Simulation summary

PBE+D3(BJ) predicts that orthorhombic ordered Mo0.75W0.25Se2 [#44] has a volume per atom of 19.8 Å³ per atom.
In the lab, Ta2O5 (Pmmm) shows a volume of 12.73 Å³/atom (diffraction). SevenNet-l3i5+D3(BJ) (machine-learned potential) gives Ta2O5 [Pmmn] a volume per atom of 14.0 Å³ per atom.